How well do first-principles methods describe LuRbO2 (R-3m)?

### Lattice constant c
| source | value | notes |
|---|---|---|
| PBE | 19.63 Å | calculated |
| r2SCAN | 19.48 Å | calculated |
| PBEsol | 19.31 Å | calculated |
| HSE06 | 21.84 Å | calculated |
| lab | 19.15 Å | α-NaFeO2 type |
| lab | 19.1 Å | α-NaFeO2 type |

### Volume
| source | value | notes |
|---|---|---|
| N12 | 18.37 Å³/atom | calculated |
| optB88-vdW | 16.35 Å³/atom | calculated |
| PBEsol | 18.32 Å³/atom | calculated |
| MACE-MPA-0 (machine-learned potential) | 18.64 Å³/atom | calculated |
| TM | 18.65 Å³/atom | calculated |
| SevenNet-l3i5+D3(BJ) (machine-learned potential) | 16.07 Å³/atom | calculated |
| PET-OMAD-S (machine-learned potential) | 18.31 Å³/atom | calculated |
| PBE | 16.72 Å³/atom | calculated |
| r²SCANh | 16.19 Å³/atom | calculated |
| HSE06 | 16.38 Å³/atom | calculated |
| r²SCAN+rVV10 | 16.01 Å³/atom | calculated |
| r2SCAN | 16.24 Å³/atom | calculated |
| PET-MAD-S 1.6+D3(BJ) (machine-learned potential) | 16.03 Å³/atom | calculated |
| lab | 15.98 Å³/atom | diffraction |

### Lattice constant a
| source | value | notes |
|---|---|---|
| HSE06 | 3.449 Å | calculated |
| PBE | 3.444 Å | calculated |
| PBEsol | 3.391 Å | calculated |
| r2SCAN | 3.41 Å | calculated |
| lab | 3.4 Å | α-NaFeO2 type |

### Density
| source | value | notes |
|---|---|---|
| r²SCANh | 7.5 g/cm³ | calculated |
| PBE | 7.223 g/cm³ | calculated |
| HSE06 | 7.41 g/cm³ | calculated |
| PBEsol | 7.575 g/cm³ | calculated |
| r²SCAN+rVV10 | 7.53 g/cm³ | calculated |
| r2SCAN | 7.47 g/cm³ | calculated |
| lab | 7.6 g/cm³ | - |